Simulation summary

triclinic N2 Nb2 O6 Ti1 Zr1 (space group P-1) by a fit to the RPA's screening (on r2SCAN's bands) => inverse range of the screening 1.46 Å⁻¹
MnCoSi4 (space group Cmce) by r2SCAN => density 5.06 g/cm³, energy above competing phases 21 meV/atom
MgGa2N2 (space group R-3m) by r2SCAN => net magnetic moment 0.00 μB per atom
rhombohedral Co3 Cr1 O6 (space group R3) by r2SCAN => volume 8.8 Å³ per atom
orthorhombic Na2 O4 Si1 Zn1 (space group C2221) by r2SCAN => volume 12.6 Å³ per atom [measured: Na2 O4 Si1 Zn1 (Pc): volume 12.51 Å³/atom (diffraction)]
Cs2SnTe3 (space group Cmce), temperature: 300 by Boltzmann equation in PET-MAD, on a structure that the potential relaxed and DFT didn't => mean lattice thermal conductivity at 300 K by the Boltzmann equation in a learned potential 0.34 W/(m K), lattice thermal conductivity in its best direction at 300 K by the Boltzmann equation in a learned potential 0.39 W/(m K), lattice thermal conductivity in its worst direction at 300 K by the Boltzmann equation in a learned potential 0.30 W/(m K), ratio of the best direction's lattice thermal conductivity to the worst's at 300 K by the Boltzmann equation in a learned potential 1.30, mean lattice thermal conductivity with one isotope of each element at 300 K by the Boltzmann equation in a learned potential 0.34 W/(m K), mean width of the phonons, as a share of their frequency, at 300 K by the Boltzmann equation in a learned potential 4.59 %
triclinic As3 Hg4 P5 (space group P1) by perturbation theory (r2SCAN) => electronic permittivity, as AMSET was given it 13.8
trigonal Ca3 Mg2 N2 O2 (space group P-3m1), temperature: 300, grain: 20 by Boltzmann equation in PET-MAD, on a structure that the potential relaxed and DFT didn't => mean lattice thermal conductivity in grains of 20 nm at 300 K by the Boltzmann equation in a learned potential 5.41 W/(m K)
trigonal Be2 C5 Ti4 (space group P-3m1) by r2SCAN => formation energy -0.78 eV per atom
orthorhombic Cd3 Mg1 Te4 (space group Amm2) by HSEsol (remark: without LO-TO splitting) => highest zone-center phonon frequency 255 cm⁻¹
Cu2O(SeO3) (space group C2/m) by r2SCAN+U => highest vibration at Γ, without the longitudinal shift 831 cm⁻¹ [measured: Cu2O(SeO3) (cubic P2_13, P213): highest zone-centre phonon 831 cm⁻¹ (single crystal, 20 K, IR reflectance)]
tetragonal Ba2 Hf1 O8 Si2 (space group P4bm) by r2SCAN => net magnetic moment 0.00 μB per atom
tetragonal Ge3 Li2 P4 S4 Zn3 (space group P-4) by HSE06 => computed least direct gap 2.47 eV, density 3.52 g/cm³, energy above competing phases 21 meV/atom
rhombohedral Ba4 Ir1 O6 (space group R-3c) by r2SCAN => net magnetic moment 0.00 μB per atom
tetragonal Co7 Fe8 Ni1 (space group P4/mmm) by r2SCAN => computed band gap 0.00 eV
monoclinic Rh5 S8 Tl1 (space group C2/m), temperature: 600, bands: hse06, carriers: holes, doping: 19 by r2SCAN's bands fitted to HSE06's (with spin-orbit coupling) => band gap of the bands used, in HSE06 with spin-orbit coupling 1.11 eV